{"compound": "Tl2Fe3S4", "space_group": "Ibam", "method": "r2SCAN", "volume per atom [Å³/atom]": 21.6, "experiment": "volume 21.13 Å³/atom (diffraction)"}
{"compound": "Ni7PdSi8", "space_group": "P-1", "method": "r2SCAN", "volume per atom [Å³/atom]": 12.3}
{"compound": "C20H18", "space_group": "P-1, triclinic", "method": "r²SCAN+rVV10", "volume per atom [Å³/atom]": 8.8, "experiment": "volume 9.54 Å³/atom (292 K, diffraction)"}
{"compound": "TaZrYN3", "space_group": "P21/m, monoclinic", "method": "r2SCAN", "volume per atom [Å³/atom]": 12.4}